Within HSE, BaPt2P in I41/amd (+1.5% isotropic strain within the (110) plane) is found to have a N(E) within ~0.2 eV of E_F of 0.220 states/eV per atom, a ΔE vs. the undeformed cell of 3.790 meV atom⁻¹ and an avg. in-plane stress (+ = tension) of 1.594 GPa.
fergusonite YNbO4 was studied in HSE, where its volume equals 12.2 Å³/atom. Experimentally, it has a volume of 12.36 Å³/atom (diffraction).